CdZn4S2Se3 (space group Imm2), (100) surface, 3.9 Å film by DFT (PBEsol) -> electron affinity (EA) 3.47 eV
GeSe (space group R-3m), sheet, 3 layers by WC (remark: doubtful) -> electron affinity (EA) 3.66 eV [expt.: GeSe (Pnma): electron affinity = 4.27 eV (ionisation energy less the band gap)]